V3PN (Cmcm): theory against experiment

### Band gap
| source | value | notes |
|---|---|---|
| r²SCAN | 0.00 eV | calculated |
| r²SCAN+rVV10 | 0.00 eV | calculated |
| HISS | 0.00 eV | calculated |
| HSE | 0.00 eV | calculated |
| vdW-DF3-opt1 | 0.00 eV | calculated |
| GGA-PBEsol | 0.00 eV | calculated |
| PBEsol+DMFT | 0.00 eV | calculated |
| GGA-PBE | 0.00 eV | calculated |
| experiment | 0 eV | filled Re3B type, a metal, no gap |

### Debye temperature
| source | value | notes |
|---|---|---|
| r²SCAN | 671 K | calculated |
| experiment | 489 K | polycrystal, calorimetric, T^3 term of low-temperature heat capacity |

### Resistivity at 300 K
| source | value | notes |
|---|---|---|
| GGA-PBEsol | 70.75 μΩ cm | calculated |
| experiment | 340 μΩ cm | polycrystal, 300 K, DC four-probe |